{"formula": "MgIrGe", "sg": "P4/nmm", "xc": "r²SCAN", "V/N [Å3/atom]": 17.2}
{"formula": "orthorhombic CsPaSe₃", "sg": "Cmcm, no. 63", "xc": "r2SCAN+rVV10", "V/N [Å3/atom]": 33.3}
{"formula": "tetragonal Ni₄O₅", "sg": "I4/m, no. 87", "xc": "r2SCAN+U", "V/N [Å3/atom]": 9.5}
{"formula": "trigonal NbPb₃S₆", "sg": "P3̄1c, no. 163", "xc": "r²SCAN", "V/N [Å3/atom]": 26.4}
{"formula": "monoclinic Be₂MgSe₃", "sg": "Cc, no. 9", "xc": "r²SCAN", "V/N [Å3/atom]": 19.9}
{"formula": "InTaSe2", "sg": "P-6m2", "xc": "r²SCAN", "V/N [Å3/atom]": 22.8}
{"formula": "hexagonal INa", "sg": "P6₃mc, no. 186", "observed": "INa (Fm-3m): volume = 33.90 Å³/atom (diffraction)", "xc": "GGA-PBE", "V/N [Å3/atom]": 45.8}
{"formula": "KLi4Br5", "sg": "P21", "xc": "r²SCAN", "V/N [Å3/atom]": 28.3}
{"formula": "rhombohedral BaO₆Sr₂W", "sg": "R3, no. 146", "xc": "PBE0", "V/N [Å3/atom]": 15.4}
{"formula": "monoclinic Br₈Fe₂Pt", "sg": "C2/m, no. 12", "xc": "r2SCAN+U+rVV10", "V/N [Å3/atom]": 30.9}
{"formula": "Si", "sg": "Ibam", "observed": "Si (Fd-3m): volume = 20.02 Å³/atom (diffraction)", "xc": "GGA-PBE", "V/N [Å3/atom]": 18.3}
{"formula": "monoclinic Al₃Li₃Ni₄O₁₀", "sg": "Pm, no. 6", "xc": "r2SCAN+U", "V/N [Å3/atom]": 8.7}